{"compound": "clinopyroxene MgGeO3", "space_group": "C2/c", "system": "Ni substituting for Mg (site 1 of 2), 1 in 8", "method": "DFT-PBEsol", "calculated widest gap in the density of states around EF [eV]": 1.399, "calculated energy separation between the highest filled and lowest empty states [eV]": 1.399, "experiment": "undoped MgGeO3 (Pbca): optical gap 5.68 eV (polycrystal, 295 K, diffuse reflectance)"}
{"compound": "Mg₄ZnCdO₆", "space_group": "No. 6", "method": "DD-r2SCANH", "calculated band-gap energy [eV]": 4.93}
{"compound": "MnCu₃Al₄", "space_group": "No. 123", "system": "(110) face, 4.1 Å film", "method": "DFT-r2SCAN", "magnetic moment per atom [μB per atom]": 0.50}
{"compound": "CsSrN₉", "space_group": "No. 15", "system": "neutral strontium vacancy, 44-atom cell, from the pure elements", "method": "SevenNet-l3i5 (machine-learned potential)", "defect formation energy [eV]": 6.48}